| crystal | space group | case | method | remark | calculated min. direct gap [eV] | experiment |
|---|---|---|---|---|---|---|
| HfSSe<sub>5</sub>Sn<sub>2</sub> | Cm | - | PBE+D3(BJ) | - | 0.551 | - |
| BaO<sub>6</sub>Ta<sub>2</sub> | Pbam | (100)-oriented surface, 9.1 Å film | GGA-PBE | - | 3.365 | bulk BaO6Ta2 (tetragonal, P4/mbm): band gap 3.8 eV |
| Sb2SeTe2 | R-3m | - | HSEsol | - | 0.367 | Sb2SeTe2 (alloy, R-3m): band gap 0.42 eV (98 K, FTIR) |
| thortveitite-type In<sub>2</sub>O<sub>7</sub>Si<sub>2</sub> | - | (110)-oriented surface, 5.1 Å film | DFT-LDA | - | 2.257 | - |
| Ca<sub>2</sub>IN | R-3m | (11-20)-oriented surface, 5.6 Å film | GGA-PBEsol | - | 0.752 | - |
| β-Sn3N4 | P63/m | - | HSE06@PBE | - | 1.299 | Sn3N4 (γ, spinel, Fd-3m): band gap 1.55 eV |
| ZrSn3Se8 | P-3m1 | - | HSEsol | - | 0.816 | - |
| ordered In<sub>0.5</sub>Al<sub>0.5</sub>P | Cm | (010)-oriented surface, 8.0 Å film | HSE06@PBE | - | 2.536 | In0.5Al0.5P (alloy, F-43m): smallest direct gap 2.61 eV (film, 6e+17 carriers per cm³, p-type cladding layer in laser structure, photoreflectance) |
| ferroelectric LiNbO3 | R3c | - | HSE06@PBE | - | 5.484 | smallest direct gap 4.3 eV (single crystal, 298 K, direct transition) |
| As<sub>3</sub>GaIn<sub>2</sub> | I-4m2 | (100)-oriented surface, 8.4 Å film | SCAN | - | 1.084 | - |
| chalcopyrite CuAlSe2 | I-42d | (110) surface, 10.0 Å film | RPBE | - | 1.495 | bulk CuAlSe2 (chalcopyrite, I-42d): band gap 2.7 eV (298 K) |
| Mg2CaCl6 | C2/m | - | GLLB-SC | - | 8.835 | - |
| MoSeTe | P-3m1 | isolated sheet, 1 layer | r2SCAN+D3(BJ) | - | 1.386 | - |
| wurtzite MgSe | - | (11-20)-oriented surface, 4.2 Å film | optB88-vdW | - | 3.478 | bulk MgSe (zinc blende, F-43m): band gap 4.05 eV (300 K) |
| In<sub>2</sub>N<sub>3</sub>Sc | Cmc2<sub>1</sub> | (100)-oriented surface, 16.0 Å film | GGA-PBE | - | 1.290 | - |
| zinc-blende AlN | - | (110)-oriented surface, 6.2 Å film | HSE06@PBE | - | 3.986 | AlN (F-43m): smallest direct gap 5.93 eV (film, spectroscopic ellipsometry) |
| GeO<sub>3</sub>Ti | R-3 | isolated sheet, 2 layers | r²SCAN | doubtful: the cells may differ in a second way, such as a distortion that only some of them made, so their differences needn't come from the stated change | 1.732 | - |
| Ag2CO3 | P21/m | (001) surface, 14.8 Å film | HSE06@PBE | - | 2.232 | - |
| chalcopyrite P<sub>2</sub>SnZn | - | - | HSE06@PBE | - | 1.674 | band gap 1.45 eV (298 K) |
| GeBiSbTe4 | #160 | - | r2SCAN+rVV10 | - | 0.449 | GeBiSbTe4 (trigonal, R-3m): band gap 0.2 eV |
| SnSiC2 | R3m | - | HSE06@PBE | - | 3.063 | - |
| HfS<sub>4</sub>Sn | P2<sub>1</sub> | (100)-oriented surface, 12.4 Å film | HSE06@PBE | - | 1.434 | - |
| ordered Mg<sub>0.75</sub>Zn<sub>0.25</sub>O | I4/mmm | (100)-oriented surface, 6.4 Å film | HSE06@PBE | - | 4.520 | - |
| wurtzite AsIn | P6<sub>3</sub>mc | (10-10)-oriented surface, 3.8 Å film | HSE | - | 2.011 | AsIn (wurtzite, P63mc): band gap 0.44 eV (nanostructure, 300 K, polarized photocurrent spectroscopy) |
| Al<sub>2</sub>As<sub>3</sub>GaInSb | Cm | (010)-oriented surface, 4.2 Å film | PBE0@PBE | - | 3.067 | - |
| ordered Mg<sub>0.25</sub>Cd<sub>0.75</sub>O | Amm2 | - | PBE0@PBE | - | 2.349 | - |
| Ag2HgSiTe4 | I-42m | - | r²SCAN | - | 0.208 | - |
| 2H-MoTe<sub>2</sub> | P6<sub>3</sub>/mmc | - | r2SCAN+rVV10 | - | 1.087 | smallest direct gap 1.06 eV (roughly, as the A exciton's energy, at an unstated temperature, by spectroscopic ellipsometry, on exfoliated multilayer flakes) |
| InKS<sub>2</sub> | R-3m | (11-20)-oriented surface, 7.9 Å film | PBE0@PBE | - | 4.191 | - |
| TlAlPAs | P3m1 | (11-20) surface, 6.2 Å film | WC | - | 0.866 | - |
| α-GeSe | Pnma | - | HSE06@PBE | - | 1.419 | smallest direct gap 1.21 eV (orthorhombic layered, 300 K, photoreflectance) |
| MgSSnTe | R3m | (11-20)-oriented surface, 18.3 Å film | r²SCAN | - | 0.694 | - |